DFT results

We ran r²SCAN on Mn2B (I4/mcm) (ε_biax = +3% in the (001) plane) and found that its lattice constant a is 5.173 Å, its lattice constant c is 3.984 Å, its density is 7.520 g/cm³, its mean distance to the nearest neighbour is 2.125 Å, its shortest distance from Mn to its first shell of neighbours is 2.192 Å and its longest distance from Mn to its first shell of neighbours is 2.762 Å. Experiment gives unstrained Mn2B (CuAl2 type (C16), I4/mcm) a = 5.15, c = 4.21 Å. Experiment gives unstrained Mn2B (CuAl2 type, I4/mcm) a density of 7.2 g/cm³ (directly measured, not X-ray, direct density measurement).
We ran r²SCAN on Sc4P3S (Cmmm) and found that its lattice constant a is 7.490 Å, its lattice constant b is 10.58 Å, its lattice constant c is 3.739 Å, its density is 3.416 g/cm³ and its mean distance to the nearest neighbour is 2.632 Å.
When Nb4CoNi3Si4 (Pm) is calculated with PBEsol, the energy of formation is -0.80 eV/atom.
When ordered Ba0.25Ca0.75S (Cmmm) (ordered P2/m structure) is calculated with vdW-DF3-opt2 (remark: doubtful: it includes the strain energy of another functional's geometry), the energy relative to the Cmmm order is -0.004 meV/atom.
We ran RPA@r2SCAN on WNi4Al3 (I4/mmm) and found that its energy of formation is -0.34 eV/atom.
When MnNiTe (R3m) is calculated with SevenNet-0 (machine-learned potential), the bulk modulus is 108 GPa.
We ran PBEsol on In4Al3As4P3 (R3m) (at a pressure of 6 GPa) and found that its volume is 22.9 Å³/atom.
When KAlSiO4 (I-4) (ε_biax = -1% in the (001) plane) is calculated with r²SCAN, the mean electron mass is 0.51 m_e.
We ran BLYP on Ti2Si2MoC5 (P3m1) (P3m1 ordered phase, 0% dissimilar pairs) (remark: doubtful: it includes the strain energy of another functional's geometry) and found that its energy relative to the P3m1 order with 25% unlike pairs is 25.22 meV/atom.
When C6N6Te3 (P2_1/m) is calculated with rVV10, the mean distance from the Te site to its 2 nearest neighbours is 2.151 Å.
We ran optB88-vdW on LuPd4 (I4/m) (remark: doubtful: it includes the strain energy of another functional's geometry) and found that its energy of formation is -0.68 eV/atom.
When Cd2Pb2SbPAs2 (P1) is calculated with PET-OMAD-S (machine-learned potential), the volume is 30.1 Å³/atom.
We ran PBEsol on rutile GeO2 (P42/mnm) (+1% uniaxial strain along [100], other dimensions held) and found that its energy relative to the unstrained cell is 0.654 meV/atom and its uniaxial stress, positive in tension is 2.849 GPa.
When SrPtSn2Ge (I4mm) is calculated with optB88-vdW, the density of states within about 0.2 eV of the Fermi level is 0.286 states/eV per atom.
When La3Cu2 (I4/mmm) is calculated with SevenNet-l3i5 (machine-learned potential) (remark: doubtful: it relaxed to a cell whose proportions differ from the given one's by over 8%), the shear modulus (Hill average) is 12.11 GPa, the Young's modulus (Hill average) is 33.20 GPa, the elastic constant C11 is 60.32 GPa, the elastic constant C12 is 29.83 GPa, the elastic constant C13 is 34.19 GPa and the elastic constant C33 is 69.27 GPa.
When TiRuSb2O8 (Amm2) is calculated with v2-sregTM, the density of states within about 0.4 eV of the Fermi level is 0.418 states/eV per atom.
We ran LDA on C20H10F8O4 (P-1) and found that its mean electron mass is 3.97 m_e.
When NbGe (Immm) is calculated with PBEsol+DMFT, the largest lasting moment of a d shell in the paramagnet is 0.000 μB, the largest instantaneous moment of a d shell is 1.741 μB and the mass enhancement of the quasiparticles is 1.106.
We ran LDA on Sc4SnC2Se (P-6m2) and found that its calculated band gap is 0.00 eV.
We ran LDA on ordered GeSe0.5Te0.5 (Cm) and found that its energy of formation is -0.17 eV/atom.
We ran HSE06 on Sc2O3 (Pbcn) and found that its volume is 11.3 Å³/atom. Experiment gives Sc2O3 (Ia-3) a volume of 11.96 Å³/atom (diffraction).
We ran r²SCAN on BaNiCl6 (R-3m) (at a pressure of 1 GPa) and found that its lattice constant a is 9.151 Å, its lattice constant c is 7.793 Å, its density is 3.603 g/cm³, its mean distance to the nearest neighbour is 2.345 Å, its shortest distance from Ba to its first shell of neighbours is 3.170 Å and its longest distance from Ba to its first shell of neighbours is 3.896 Å.
We ran PET-MAD-S 1.6 (machine-learned potential) on ordered In0.25Al0.75P0.75Sb0.25 (Pmm2) and found that its energy of formation is -0.48 eV/atom.
When TaWMo2Co12 (P-6m2) (ε_biax = -1% in the (0001) plane) is calculated with PBEsol+DMFT, the largest lasting moment of a d shell in the paramagnet is 0.249 μB, the largest instantaneous moment of a d shell is 1.768 μB and the mass enhancement of the quasiparticles is 1.532.